First-principles data

When Ba2MgCdZn2Se6 [C2/m] is calculated with r2SCAN, the volume per atom is 26 Å³ per atom.
We ran HSE06 on Ag₂HgGeS₄ [I4̄2m, tetragonal] and found that its volume per atom is 23 Å³ per atom.
When Ba₂LuWO₆ [C2/m, monoclinic] is calculated with HSE06, the volume per atom is 14 Å³ per atom.
We ran r2SCAN on BaPt₃ [R3̄m, rhombohedral] (-1.5% [112̄0] uniaxial strain) and found that its volume per atom is 24 Å³ per atom.
When GeSi₃C₃Sn [R3m, rhombohedral] is calculated with r2SCAN, the volume per atom is 14 Å³ per atom.
We ran PBEsol on LiSr2BiO [P4/mmm] and found that its volume per atom is 23 Å³ per atom.
We ran HSE03 on WC-type molybdenum phosphide (+3% (112̄0) biaxial strain) and found that its volume per atom is 15 Å³ per atom. In experiments on unstrained MoP (P-6m2), the volume is 14.35 Å³/atom (diffraction).
When InGa4As5 [I-4m2] is calculated with r2SCAN, the volume per atom is 24 Å³ per atom.
We ran TM on Ti₄N₃O [Cmmm, orthorhombic] and found that its volume per atom is 10 Å³ per atom.
We ran r2SCAN on W5MoN6 [P-6m2] and found that its volume per atom is 10 Å³ per atom.
We ran MEAM (force field) on MoPd₄ [R3̄m, rhombohedral] and found that its volume per atom is 15 Å³ per atom.
When InGa₂P₃ [Cmc2₁, orthorhombic] is calculated with PET-MAD-S 1.6 (machine-learned potential), the volume per atom is 22 Å³ per atom.